{"formula": "RuAl2", "sg": "I4/mmm", "case": "at 5 GPa", "xc": "PBE", "softest optical mode frequency at q = 0 (negative if unstable) [cm-1]": 264.0}
{"formula": "Ce4MnFe3Si4", "sg": "P-4m2, no. 115", "xc": "PET-OMat-S (machine-learned potential)", "softest optical mode frequency at q = 0 (negative if unstable) [cm-1]": 21.64}
{"formula": "ordered Hf0.5Zr0.5S2", "sg": "P2/m, no. 10", "case": "under +6.75% shear between [010] and [100]", "xc": "PBE+D3(BJ)", "softest optical mode frequency at q = 0 (negative if unstable) [cm-1]": 64.10}
{"formula": "HfMoN2", "sg": "P-6m2, no. 187", "case": "(0001) biaxial strain, ε = -4.5%", "xc": "r²SCAN", "softest optical mode frequency at q = 0 (negative if unstable) [cm-1]": -135.8}
{"formula": "half-Heusler ZrCoSb", "sg": "F-43m, no. 216", "xc": "PET-OMat-S (machine-learned potential)", "softest optical mode frequency at q = 0 (negative if unstable) [cm-1]": 198.8}
{"formula": "InP", "case": "(001) biaxial strain, ε = -2%", "xc": "rev-vdW-DF2", "softest optical mode frequency at q = 0 (negative if unstable) [cm-1]": 293.7}
{"formula": "ZrSi3C2Ge2", "sg": "Cmm2, no. 35", "xc": "PET-OMAD-S (machine-learned potential)", "softest optical mode frequency at q = 0 (negative if unstable) [cm-1]": -53.16}
{"formula": "TaW", "sg": "Cmmm, no. 65", "case": "(001) biaxial strain, ε = -1.2%", "xc": "rev-vdW-DF2", "softest optical mode frequency at q = 0 (negative if unstable) [cm-1]": 132.8}
{"formula": "In4GaP3Sb2", "sg": "Cm, no. 8", "xc": "PET-OMat-S+D3(BJ) (machine-learned potential)", "softest optical mode frequency at q = 0 (negative if unstable) [cm-1]": 30.98}
{"formula": "ZnSe", "case": "(001) biaxial strain, ε = +3%", "xc": "PBE", "softest optical mode frequency at q = 0 (negative if unstable) [cm-1]": 200.3}
{"formula": "Sb2Se2Te", "sg": "R-3m, no. 166", "xc": "PBE+D3(BJ)", "softest optical mode frequency at q = 0 (negative if unstable) [cm-1]": 58.12}
{"formula": "ordered W0.5Mo0.5Se2", "case": "sheet, uniaxially strained by +0.8% along a shortest lattice vector", "xc": "PET-OMat-S (machine-learned potential)", "softest optical mode frequency at q = 0 (negative if unstable) [cm-1]": 99.30}
{"formula": "InN", "case": "[1-100] axis strained uniaxially by -0.75%", "xc": "PET-OMat-S (machine-learned potential)", "softest optical mode frequency at q = 0 (negative if unstable) [cm-1]": 87.60}
{"formula": "alpha-quartz SiO2", "xc": "non-SCC DFTB (tight binding)", "softest optical mode frequency at q = 0 (negative if unstable) [cm-1]": 110.6}
{"formula": "In3AsSb2", "sg": "Imm2, no. 44", "case": "(001) biaxial strain, ε = +1.5%", "xc": "PET-OMAD-S (machine-learned potential)", "softest optical mode frequency at q = 0 (negative if unstable) [cm-1]": 40.14}
{"formula": "ZnNiTi2O6", "sg": "R3", "xc": "rigid-ion Morse (force field)", "softest optical mode frequency at q = 0 (negative if unstable) [cm-1]": 149.8}
{"formula": "tetragonal SrTiO3", "sg": "I4/mcm", "observed": "SrTiO3 (Pm-3m): electronic permittivity 5.8 (powder, infrared reflectivity fit), refractive index 2.49 (average index, visible)", "xc": "PBE", "softest optical mode frequency at q = 0 (negative if unstable) [cm-1]": -132.3, "average electronic part of the relative permittivity": 6.350, "orientationally averaged refractive index in the long-wavelength limit": 2.520}
{"formula": "TaMoC2", "sg": "P4/mmm, no. 123", "xc": "MACE-MPA-0 (machine-learned potential)", "softest optical mode frequency at q = 0 (negative if unstable) [cm-1]": 62.11}
{"formula": "B2 AuCd", "sg": "Pm-3m", "case": "+2.4% biaxial strain in the (001) plane", "xc": "PBEsol", "remark": "doubtful: the k-mesh, or the interpolation on it, may be too coarse", "softest optical mode frequency at q = 0 (negative if unstable) [cm-1]": 113.5}
{"formula": "W5MoN6", "sg": "Pmm2, no. 25", "xc": "PET-OMAD-S (machine-learned potential)", "softest optical mode frequency at q = 0 (negative if unstable) [cm-1]": 71.90}
{"formula": "Na2MgSn", "sg": "P63/mmc", "case": "-1.5% biaxial strain in the (0001) plane", "xc": "PBEsol", "softest optical mode frequency at q = 0 (negative if unstable) [cm-1]": 46.89}
{"formula": "GaAlAsSb", "sg": "P3m1, no. 156", "case": "[0001] axis strained uniaxially by +1.6%", "xc": "PET-OMAD-S (machine-learned potential)", "softest optical mode frequency at q = 0 (negative if unstable) [cm-1]": 55.56}
{"formula": "GaB2As3", "sg": "Imm2, no. 44", "case": "(001) plane strained biaxially by +1%, remaining dimensions unchanged", "xc": "PBE", "softest optical mode frequency at q = 0 (negative if unstable) [cm-1]": 98.47}
{"formula": "HfWVC3", "sg": "P-3m1, no. 164", "case": "at a pressure of 5 GPa", "xc": "MACE-MPA-0 (machine-learned potential)", "softest optical mode frequency at q = 0 (negative if unstable) [cm-1]": 62.94}
{"formula": "HInO2", "sg": "Pmn2_1, no. 31", "case": "(001) biaxial strain, ε = -2.4%", "xc": "PBE", "softest optical mode frequency at q = 0 (negative if unstable) [cm-1]": 100.5, "average electronic part of the relative permittivity": 4.223, "orientationally averaged refractive index in the long-wavelength limit": 2.055}
{"formula": "ordered Ge0.875Sn0.125", "sg": "P3m1, no. 156", "case": "(0001) biaxial strain, ε = +3%", "xc": "PBE", "softest optical mode frequency at q = 0 (negative if unstable) [cm-1]": 39.78}
{"formula": "GeSi5", "sg": "I-4m2", "xc": "SevenNet-0 (machine-learned potential)", "softest optical mode frequency at q = 0 (negative if unstable) [cm-1]": 126.8}
{"formula": "CrMoN2", "sg": "P4/mmm, no. 123", "xc": "PBE", "remark": "doubtful", "softest optical mode frequency at q = 0 (negative if unstable) [cm-1]": -210.9}
{"formula": "NiW2", "sg": "Fm-3m, no. 225", "xc": "SevenNet-0 (machine-learned potential)", "softest optical mode frequency at q = 0 (negative if unstable) [cm-1]": 81.63}
{"formula": "Zn2AsI", "sg": "P3m1, no. 156", "xc": "PET-OMat-S (machine-learned potential)", "softest optical mode frequency at q = 0 (negative if unstable) [cm-1]": 47.39}
{"formula": "V3P2Se3", "sg": "P-62m", "xc": "SevenNet-0 (machine-learned potential)", "softest optical mode frequency at q = 0 (negative if unstable) [cm-1]": -134.2}
{"formula": "LiTlIn2C2", "sg": "P-6m2, no. 187", "xc": "PBEsol", "softest optical mode frequency at q = 0 (negative if unstable) [cm-1]": 28.15}